Relaxed structures from a DFT study of B on O's site in Ga2O3 (R-3c)

They can include metastable forms and reference structures, such as a clean host or a free molecule. Learned potentials proposed many of the starting structures, and made any amorphous part.

A periodic cell (BGa32O47, charge -1), relaxed in r2SCAN with forces of up to 0.35 eV/Å left:
80
Lattice="-4.9855 -8.6352 0 -9.971 0 0 -4.9855 -2.8784 -8.9624" pbc="T T T"
Ga -10.056 -8.538 -8.735
Ga -12.531 -4.43 -8.694
Ga -7.468 -4.3 -8.653
Ga -14.992 -8.694 -8.622
O -9.129 -9.929 -8.065
O -14.284 -4.614 -7.974
O -11.755 -8.764 -7.861
O -9.217 -7.026 -7.856
O -6.539 -5.773 -7.854
O -9.222 -4.424 -7.861
O -14 -10.141 -7.839
O -16.715 -8.812 -7.752
O -14.234 -7.145 -7.836
O -11.493 -5.807 -7.838
O -6.672 -2.742 -7.844
O -11.899 -3.009 -7.6
Ga -4.834 -2.808 -7.092
Ga -12.502 -7.226 -6.997
Ga -7.486 -7.173 -7.023
Ga -10.002 -2.91 -6.941
Ga -12.425 -10.109 -6.433
Ga -9.945 -5.784 -6.424
Ga -14.957 -5.729 -6.446
B -12.942 -2.996 -6.343
Ga -17.373 -9.838 -6.019
O -10.695 -10.192 -5.569
O -15.527 -10.146 -5.56
O -13.153 -8.551 -5.573
O -15.922 -7.186 -5.591
O -10.938 -7.201 -5.591
O -13.247 -6.01 -5.6
O -8.209 -5.853 -5.6
O -5.75 -4.202 -5.566
O -8.402 -2.867 -5.578
O -8.29 -8.306 -5.541
O -10.534 -4.234 -5.534
Ga -12.439 -4.303 -4.919
Ga -7.482 -4.31 -4.782
Ga -14.877 -8.576 -4.749
Ga -9.999 -8.625 -4.737
Ga -12.441 -7.173 -4.185
Ga -7.484 -7.148 -4.156
Ga -9.936 -2.86 -4.154
Ga -5.062 -2.901 -4.208
O -6.513 -8.629 -3.394
O -11.7 -5.601 -3.393
O -4.018 -4.281 -3.407
O -4.207 -1.343 -3.423
O -11.472 -8.614 -3.322
O -14.176 -7.325 -3.346
O -9.234 -7.308 -3.293
O -6.721 -5.604 -3.349
O -8.977 -4.315 -3.322
O -11.656 -2.977 -3.316
O -6.74 -2.988 -3.343
O -9.2 -1.288 -3.305
Ga -4.967 -5.74 -2.569
Ga -9.997 -5.732 -2.513
Ga -7.476 -1.427 -2.517
Ga -2.49 -1.429 -2.533
Ga -12.476 -4.282 -2.018
Ga -14.96 -8.627 -1.916
Ga -9.997 -8.603 -1.902
Ga -7.494 -4.343 -1.95
O -5.815 -7.046 -1.214
O -13.449 -5.699 -1.203
O -8.247 -2.787 -1.152
O -13.224 -8.768 -1.08
O -8.253 -8.768 -1.129
O -8.492 -5.777 -1.109
O -10.769 -4.485 -1.112
O -5.752 -4.409 -1.137
O -3.261 -2.734 -1.136
O -10.978 -1.431 -1.127
O -5.974 -1.429 -1.108
O -10.81 -7.1 -1.018
Ga -7.491 -7.208 -0.293
Ga -10.011 -2.93 -0.332
Ga -4.974 -2.845 -0.288
Ga -12.586 -7.142 -0.213

A periodic cell (BGa32O47, atomic moments summing to 0.8 μB), relaxed in r2SCAN with forces of up to 0.24 eV/Å left:
80
Lattice="-4.9855 -8.6352 0 -9.971 0 0 -4.9855 -2.8784 -8.9624" pbc="T T T"
Ga -14.994 -8.677 -8.659
Ga -9.984 -8.629 -8.7
Ga -12.488 -4.347 -8.71
Ga -7.501 -4.361 -8.579
O -8.908 -10.15 -8.116
O -11.726 -2.676 -8.024
O -16.814 -8.909 -7.891
O -14.022 -10.088 -7.814
O -11.7 -8.79 -7.828
O -14.233 -7.107 -7.819
O -9.223 -7.116 -7.807
O -11.502 -5.759 -7.845
O -6.526 -5.831 -7.794
O -14.18 -4.46 -7.821
O -9.261 -4.442 -7.81
O -6.741 -2.753 -7.82
B -17.519 -10.177 -7.44
Ga -12.477 -7.211 -7.022
Ga -10.032 -2.858 -6.955
Ga -4.989 -2.868 -7.049
Ga -7.51 -7.319 -6.934
Ga -12.471 -10.096 -6.402
Ga -14.99 -5.793 -6.413
Ga -9.977 -5.748 -6.412
O -10.688 -10.193 -5.599
O -13.214 -8.511 -5.595
O -15.954 -7.256 -5.586
O -10.978 -7.176 -5.601
O -13.247 -5.884 -5.596
O -8.254 -5.918 -5.581
O -10.747 -4.189 -5.6
O -5.739 -4.216 -5.587
O -8.439 -2.905 -5.581
O -15.655 -10.263 -5.466
Ga -12.683 -1.825 -5.524
O -8.265 -8.502 -5.43
Ga -7.484 -4.354 -4.78
Ga -12.556 -4.238 -4.795
Ga -14.938 -8.659 -4.75
Ga -10.027 -8.592 -4.74
Ga -12.483 -7.159 -4.218
Ga -5.008 -2.916 -4.176
Ga -7.504 -7.222 -4.132
Ga -9.953 -2.899 -4.138
O -11.499 -8.625 -3.362
O -14.202 -7.331 -3.352
O -11.727 -5.611 -3.359
O -6.728 -3.033 -3.357
O -6.511 -8.663 -3.308
O -9.239 -7.327 -3.311
O -6.747 -5.647 -3.348
O -8.989 -4.34 -3.34
O -4.041 -4.32 -3.313
O -9.213 -1.321 -3.331
O -4.219 -1.344 -3.326
O -11.627 -2.993 -3.186
Ga -5.021 -5.769 -2.551
Ga -7.479 -1.473 -2.574
Ga -9.987 -5.753 -2.539
Ga -2.496 -1.449 -2.417
Ga -15.009 -8.673 -1.951
Ga -9.952 -8.672 -1.95
Ga -12.464 -4.281 -1.957
Ga -7.499 -4.343 -1.921
O -13.241 -8.838 -1.209
O -10.712 -7.082 -1.175
O -13.476 -5.713 -1.193
O -8.253 -8.785 -1.077
O -5.759 -7.078 -1.126
O -8.472 -5.781 -1.094
O -10.753 -4.504 -1.065
O -5.763 -4.456 -1.099
O -8.259 -2.783 -1.11
O -3.269 -2.762 -1.055
O -5.981 -1.458 -1.131
O -10.963 -1.442 -1.028
Ga -12.5 -7.211 -0.773
Ga -7.493 -7.213 -0.272
Ga -9.992 -2.921 -0.269
Ga -5.01 -2.889 -0.268
